DFT results

At the HISS level, MoAs$_2$ (C2/m) ((001) biaxial strain, ε = +0.8%) shows a density of states within about 0.2 eV of the Fermi energy of 0.161 states/eV per atom, a strain energy of 2.255 meV per atom and a ⟨σ$_∥$⟩ (tension positive) of 2.774 GPa.
According to LAK, Sc$_2$ZnIn (Fm$\bar{3}$m) (using the Sc$_2$ZnAl cell parameters) has a density of states within about 0.2 eV of the Fermi energy of 0.647 states/eV per atom and a ⟨v$_F$⟩ of 3.288 10⁵ m/s.
According to LDA (VWN), ZrAgAl (P$\bar{6}$m2) has a density of states within about 0.2 eV of the Fermi energy of 0.712 states/eV per atom and a ⟨v$_F$⟩ of 3.537 10⁵ m/s.
At the HSEsol level, V$_3$Mo$_3$Sn$_2$ (R32) shows a density of states within about 0.2 eV of the Fermi energy of 0.348 states/eV per atom.
According to LAK, Zn$_4$Pd$_2$GaAl (P$\bar{6}$m2) has a density of states within about 0.2 eV of the Fermi energy of 0.221 states/eV per atom.
According to DFT-r2SCAN, YGa$_3$ (Pm$\bar{3}$m) has a density of states within about 0.2 eV of the Fermi energy of 0.389 states/eV per atom, a ⟨v$_F$⟩ of 7.994 10⁵ m/s, an arithmetic mean of the Voigt and Reuss shear moduli of 41.96 GPa, a Young's modulus E in the Hill approximation of 105.7 GPa, a C$_{11}$ of 131.6 GPa and a C$_{12}$ of 44.22 GPa.
At the mBEEF level, CaNiGeSi$_2$ (I4mm) shows a density of states within about 0.2 eV of the Fermi energy of 0.281 states/eV per atom.
At the DFT-PBEsol level, Co$_2$SiGe$_2$ (P$\bar{3}$m1) (using the Co$_2$GaGe$_2$ cell parameters) shows a density of states within about 0.2 eV of the Fermi energy of 0.565 states/eV per atom.
At the DFT-r2SCAN level, Mn2OsSi (Pmmm) (remark: doubtful) shows a density of states within about 0.2 eV of the Fermi energy of 0.392 states/eV per atom, a ⟨v$_F$⟩ of 3.198 10⁵ m/s, a degree of spin polarisation around E$_F$ of 97.65 % and a maximum site-projected spin moment of 3.355 Bohr magnetons.
According to DFT (LDA), Au2AgSn (Pm) has a density of states within about 0.2 eV of the Fermi energy of 0.323 states/eV per atom and a ⟨v$_F$⟩ of 8.964 10⁵ m/s.
According to TM, W2AlC (P63/mmc) has a density of states within about 0.2 eV of the Fermi energy of 0.661 states/eV per atom.
At the HISS level, La$_2$AlCd (P4/mmm) shows a density of states within about 0.2 eV of the Fermi energy of 0.449 states/eV per atom, a ⟨v$_F$⟩ of 4.304 10⁵ m/s, an arithmetic mean of the Voigt and Reuss shear moduli of 29.45 GPa, a Young's modulus E in the Hill approximation of 73.83 GPa, a C$_{11}$ of 70.45 GPa and a C$_{12}$ of 34.08 GPa.
At the HISS level, Ca$_2$PtNiGe$_2$ (P$\bar{4}$m2) shows a density of states within about 0.2 eV of the Fermi energy of 0.468 states/eV per atom.
According to r2SCAN+SOC, D03 Fe$_3$Al ((001) biaxial strain, ε = +1%) has a density of states within about 0.2 eV of the Fermi energy of 0.687 states/eV per atom, a maximum site-projected spin moment of 2.584 Bohr magnetons and a maximum magnitude of the site-projected orbital moment of 0.053 Bohr magnetons. Experiment gives unstrained Fe3Al (Fm-3m) an ordered moment of 1.5 μB (for Fe).
At the optB88-vdW level, Sc$_4$As$_3$Se (Pm$\bar{3}$m) shows a density of states within about 0.2 eV of the Fermi energy of 0.243 states/eV per atom.
According to DFT (LDA), B11 TiAu has a density of states within about 0.2 eV of the Fermi energy of 0.511 states/eV per atom and a ⟨v$_F$⟩ of 4.322 10⁵ m/s.